Simulation summary

According to HSE06 hybrid DFT, InRu2Ta in Fm-3m (remark: doubtful) has a calculated band gap Eg of 0.41 eV.

According to WC, Mo in Im-3m has a calculated band gap Eg of 0.00 eV. In the lab, it shows a band gap of 0 eV (a metal, no gap).

At the HSE06+D3 level, C2Cl4N3P in Cmcm shows a calculated band gap Eg of 4.95 eV.

According to HSE06 hybrid DFT, Hf3Cu in P4/mmm has a bulk modulus K of 113 GPa.

At the WC level, Cs2AgAuSe2 in P-6m2 shows a cell volume per atom of 31.5 Å³ per atom.

At the HSE06 hybrid DFT level, AlAs4Ga5N2 in Cm (remark: doubtful: it includes the strain energy of another functional's geometry) shows a heat of formation of -0.31 eV per atom.

According to DFT (PBEsol), Ba2O6SnZr in P4/mmm has a unit-cell parameter a of 4.166 angstrom, a length of lattice vector c of 8.260 angstrom, a ρ of 6.726 g/cc and an average nearest-neighbor distance of 2.238 angstrom.

According to rev-vdW-DF2, dimorphite (As4S3) (under an applied pressure of 0.5 GPa) has a calculated band gap Eg of 1.56 eV.